Calculated properties

ThTeI2 (Pnma) by HSE06 => calculated band gap 1.57 eV
defect chalcopyrite cadmium indium selenide by HSE06 => calculated band gap 1.87 eV; vs expt.: band gap 1.3 eV (β, indirect, absorption edge)
rhombohedral germanium selenide by HSE06 => calculated band gap 0.66 eV; vs expt.: GeSe (orthorhombic distorted rocksalt, Pnma): band gap 1.1 eV
GeMgRb$_{2}$Te$_{4}$ (I$\bar{4}$2m) by r²SCAN+rVV10 => calculated band gap 1.07 eV
lithium barium fluoride (LiBaF$_{3}$) (P6$_{3}$/mmc) by DD-r²SCANH with spin-orbit coupling => calculated band gap 12.28 eV; vs expt.: LiBaF3 (Pm-3m): optical gap 10.08 eV (single crystal, VUV absorption edge)
Na$_{4}$S$_{4}$Ti (I$\bar{4}$2m) by r²SCANh => calculated band gap 3.46 eV
Cl$_{7}$MoRe (Cmc2$_{1}$) by r²SCAN+U+rVV10 => calculated band gap 1.48 eV
La$_{4}$Ni$_{3}$O$_{9}$ (Immm) by r2SCAN => calculated band gap 0.00 eV
Cs2HgGeTe4 (I-42m) by HSE06 => calculated band gap 1.19 eV
BeF$_{6}$NaY (P$\bar{6}$) by HSE06 => calculated band gap 9.11 eV
BNbPt (Pnma) by r2SCAN => calculated band gap 0.00 eV
AlF$_{6}$MgTl (F$\bar{4}$3m) by HSE06 => calculated band gap 6.20 eV
CuMn$_{7}$O$_{12}$ (Im$\bar{3}$) by r2SCAN => calculated band gap 0.00 eV
Hg$_{2}$I$_{6}$Pt (P$\bar{1}$) by HSE06 => calculated band gap 2.04 eV
CsTaCl6 (F-43m) by HSE06 => calculated band gap 4.05 eV
bismuth selenide (Bi$_{2}$Se$_{3}$) (C2/m) by HSE06 => calculated band gap 0.91 eV; vs expt.: Bi2Se3 (R-3m): band gap 0.3 eV (298 K)
Li$_{3}$Se$_{4}$TiTl (P$\bar{4}$3m) by HSE06 => calculated band gap 3.11 eV
NiP$_{2}$Rb$_{2}$ (Cmcm) by HSE06 => calculated band gap 1.90 eV
Al$_{5}$C$_{3}$N (P6$_{3}$mc) by HSE06 => calculated band gap 1.62 eV; vs expt.: Al5C3N (alloy, P63/mmc): band gap 2.2 eV
Cl$_{24}$K$_{10}$Pt$_{5}$ (P4/mmm) by HSEsol => calculated band gap 1.71 eV
K$_{3}$LiN$_{4}$O$_{12}$ (R3) by r²SCANh => calculated band gap 4.86 eV
Na2HfS3 (C2/m) by HSE06 => calculated band gap 2.98 eV
LiAuF6 (R-3) by HSE06 => calculated band gap 4.28 eV
Eu3(BO3)2 (C2/m) by r2SCAN => calculated band gap 0.00 eV